compound; symmetry; case; theory; result; experiment
PtTe; P6₃/mmc; -; r2SCAN meta-GGA; computed band gap 0.0 eV; PtTe (R-3m): band gap = 0 eV (a metal, no gap)
Co₄TaSc₃; P4/mmm; -; r2SCAN meta-GGA; volume 15 Å³ per atom; -
Hg₂TlCsSb₂; P3̄m1; -; r2SCAN meta-GGA; energy of formation -0.2 eV per atom; -
In₄Ti₇; R3̄m; +1% uniaxial deformation along [0001]; r2SCAN meta-GGA; "density of states within about 0.4 eV of the Fermi level 0.798 states/eV per atom; spin polarisation near the Fermi level -13.97 %"; -
carbon diselenide; R3̄c; -; r²SCAN+rVV10; energy of formation 0.7 eV per atom; -
Ga₃AsTe₃; R3m; -; HSE06 hybrid DFT; density of states within about 0.2 eV of the Fermi level 0.180 states/eV per atom; -
Al₆N₅Sb; R3; -; DFT (PBEsol); "elastic constant C13 83.80 GPa; elastic constant C33 274.2 GPa; elastic constant C44 63.26 GPa; Poisson's ratio (Hill average) 0.284; longitudinal speed of sound in a polycrystal 7.874 km/s; transverse speed of sound in a polycrystal 4.321 km/s"; -
discandium carbide; P3̄m1; -; DFT (PBEsol); volume 18 Å³ per atom; -